- orthorhombic LiAuNb (space group Cmme), in the unit cell of NbAuAg: HISS calculated band gap 0.00 eV
- hexagonal zinc telluride (ZnTe) (space group P6$_4$22): GGA-PBEsol (remark: without LO-TO splitting) maximum zone-center phonon frequency (no LO-TO splitting) 203 cm-1 [experimental value: ZnTe (zinc blende, F-43m): highest zone-centre phonon = 177 cm⁻¹ (single crystal, 300 K, off-resonance Raman)]